formula, space group, system, method, theoretical band gap [eV], lab value
corundum-type In2O3, R-3c, -, PBE, 1.23, optical gap = 3.7 eV (corundum (α))
Na2TeO, P31m, -, B3LYP, 1.59, -
Mo4Se5Te3, P3m1, -, HSE06@PBE, 0.72, -
ordered Al0.25In0.75As, P-43m, with the lattice vectors of AlIn3P4, r²SCANh, 1.74, -
AuZn3, R-3m, -, PBEsol, 0.00, "AuZn3 (primitive cubic, Pm-3n): band gap = 0 eV (a metal, no gap)"
LiAgF4, P21/c, +1.5% uniaxial strain along [100], r²SCAN, 2.01, -
perovskite MgGeO3, Pnma, +1.5% uniaxial strain along [001], PBE+D3, 2.43, "unstrained MgGeO3 (Pbca): optical gap = 5.68 eV (polycrystal, 295 K, diffuse reflectance)"
gallium telluride, -, nanosheet, PBEsol, 1.52, -